Co₄B₆O₁₃ (No. 217) was studied in PBE+U, where its volume equals 9.3 Å³ per atom. Experiment gives it a volume of 9.11 Å³/atom (diffraction).
body-centered cubic Sn (at 0.5 GPa) was studied in SCAN, where its volume equals 26.4 Å³ per atom. Experimentally, Sn (I41/amd) at ambient pressure has a volume of 27.06 Å³/atom (298 K, diffraction).
RbLi4La (P6/mmm) was studied in LDA, where its volume equals 33.0 Å³ per atom.
In2Al2PAs3 (Cm) (-1.6% uniaxial strain along [010]) was studied in PBEsol, where its volume equals 24.5 Å³ per atom.
Within Stillinger-Weber (force field), HgZnTe₂ (No. 156) (+0.5% uniaxial strain along [0001]) is found to have a volume of 30.9 Å³ per atom.
Within PBEsol, MnRuCo2Ni4 (Pmm2) is found to have a volume of 10.9 Å³ per atom.
Sb4Se3Te3 (P-1) (+1% biaxial strain in the (001) plane) was studied in r²SCAN+D3(BJ), where its volume equals 30.2 Å³ per atom.
Within PET-OMat-S+D3(BJ) (machine-learned potential), rutile GeO2 (P42/mnm) (+2% uniaxial strain along [001]) is found to have a volume of 9.7 Å³ per atom. Experimentally, unstrained GeO2 (P42/mnm) has a volume of 9.20 Å³/atom (diffraction).
Within PBEsol, rhombohedral Sb (R-3m) (+2.25% biaxial strain in the (11-20) plane) is found to have a volume of 30.5 Å³ per atom. In the lab, unstrained Sb (R-3m) shows a volume of 30.14 Å³/atom (diffraction).
Within PET-OMat-S (machine-learned potential), CoAsP (No. 4) (-2.4% biaxial strain in the (001) plane) is found to have a volume of 13.9 Å³ per atom.
Within PET-OMat-S (machine-learned potential), HfTi₂NiSi₄ (No. 6) is found to have a volume of 15.4 Å³ per atom.
MnCoNi₆ (No. 123) (-0.8% biaxial strain in the (001) plane) was studied in PBEsol, where its volume equals 10.6 Å³ per atom.
PtAuIn₂Ge₂ (No. 166) (-0.8% uniaxial strain along [11-20]) was studied in SevenNet-l3i5 (machine-learned potential), where its volume equals 22.2 Å³ per atom.
Within RPBE, PbSi₅C₆ (No. 157) is found to have a volume of 11.8 Å³ per atom.
LaBi (Fm-3m) was studied in PBE, where its volume equals 36.8 Å³ per atom.
BaPbSn₂O₆ (No. 38) (-3% biaxial strain in the (100) plane) was studied in PBEsol, where its volume equals 13.4 Å³ per atom.